crystal  space group  system  functional  remark  result  expt.
In2Te2S  Cm  (010) surface, 8.5 Å film  GGA-PBEsol  -  conduction band minimum below the vacuum level 4.21 eV  -
Zn3STe2  Cm  (010) surface, 18.9 Å film  HSE06@PBE  -  calculated minimum direct energy gap 1.921 eV  -
AlCdCuMn(110) surface  P4mm, #99  slab thickness = 6.0 Å  GGA-PBEsol  -  surface energy γ 1.48 J m⁻²  -
lanthanum copper oxyselenide  P4/nmm, #129  -  RPBE  -  calculated band gap 1.68 eV  band gap = 2.8 eV (powder, diffuse reflectance absorption edge)
AsBrCr  P3m1, #156  sheet, 4L  rev-vdW-DF2  -  cleavage energy Ecl 0.41 J m⁻²  -
gamma-GaSe  R3m  sheet, 1 layer  PBE+D3(BJ)  -  cleavage energy Ecl 0.30 J m⁻²  -
galena (PbS)  Fm-3m  (001) surface, 12.0 Å film  GGA-PBE  -  avg. NN distance rNN 2.736 Å; slab thickness d between the centres of the outermost atoms 8.960 Å; separation of the closest pair of atoms 2.730 Å  -
caesium chloride  -  (110) film, t ≈ 14 Å, outermost Cl atoms replaced with F  GGA-PBE  -  conduction band minimum below the vacuum level 0.77 eV  -
ruthenium monophosphide  -  (100) film, t ≈ 8 Å, outermost P atoms replaced with Sb  LDA  -  density of electronic states g(E) within roughly 0.2 eV on either side of the Fermi level 0.766 states/eV per atom  -
AsBr2KSn2(11-20) surface  P-6m2, #187  slab thickness = 6.3 Å  GGA-PBEsol  -  avg. NN distance rNN 2.927 Å; slab thickness d between the centres of the outermost atoms 4.725 Å; separation of the closest pair of atoms 2.682 Å  -
AsIn6P5  C222, #21  neutral In vacancy (V_In) (next to 4 P), periodic cell with 24 atoms  r²SCAN  -  mean outward relaxation of the nearest neighbours around the defect -0.051 Å; maximum change in position of a host atom 0.099 Å  -
As3Ga2In  Cmc21, #36  -  GGA-PBE  -  calculated band gap 0.00 eV  -
B2CoFe  Pmn21, #31  -  PET-OMat-S (machine-learned potential)  without LO-TO splitting  highest phonon wavenumber at q = 0 (without LO–TO splitting) 730 cm-1  -
NiAs-type PtSb  P63/mmc  neutral B interstitial, 32-atom cell, Sb-rich  MACE-MPA-0 (machine-learned potential)  -  E_f 2.33 eV  -
corundum V2O3  R-3c  neutral V vacancy, 40-atom cell  GGA-PBEsol  -  density of electronic states g(E) within roughly 0.4 eV on either side of the Fermi level 0.563 states/eV per atom; spin polarisation in the vicinity of the Fermi level 27.07 %; total magnetic moment per cell 14.89 Bohr magnetons; highest spin moment of any atom 1.078 Bohr magnetons  -
HT-clinoenstatite magnesium metasilicate(001) surface  -  slab thickness = 7.4 Å  GGA-PBEsol  -  surface energy γ 1.28 J m⁻²  -
GeSi3  P3m1  Ga substituting for Ge (next to 1 Ge and 3 Si), 1 in 9  GGA-PBE  -  a-axis lattice constant 3.896 Å; c lattice constant 19.43 Å; mean dopant-site bond length (CN = 4) 2.424 Å; lattice volume change on a per-atom basis 0.077 %  -
Si2N2O  -  (010) film, about 8 Å thick  GGA-PBE  -  ionization potential 6.54 eV  -
S8TaW3  Pmm2, #25  neutral W vacancy (V_W) (site 3 of 3), relative to the pure elements, supercell of 24 atoms  PBE+D3(BJ)  -  E_f 6.41 eV  -
In2S2Te  C2  -  GGA-PBE  -  average distance d_avg from Te to the 4 nearest atoms 2.941 Å  -
zirconium(IV) sulfide  -  neutral S-on-Zr antisite defect (S_Zr) in a sheet, periodic cell with 36 atoms  LDA  -  calculated largest spacing between adjacent energy levels near the Fermi level 1.183 eV; calculated energy gap between occupied and unoccupied states 1.183 eV  -
IrRu(11-20) surface  P-6m2, #187  slab thickness = 4.1 Å  GGA-PBEsol  -  avg. NN distance rNN 2.470 Å; slab thickness d between the centres of the outermost atoms 2.480 Å; separation of the closest pair of atoms 2.437 Å  -
Ge3Y(001) surface  Cmcm, #63  slab thickness = 9.7 Å  GGA-PBEsol  doubtful  density of electronic states g(E) within roughly 0.2 eV on either side of the Fermi level 0.513 states/eV per atom  -
AlGaInN3  P3m1, #156  -  LDA  doubtful: it includes the strain energy of another functional's geometry  E_f -0.98 eV/atom  -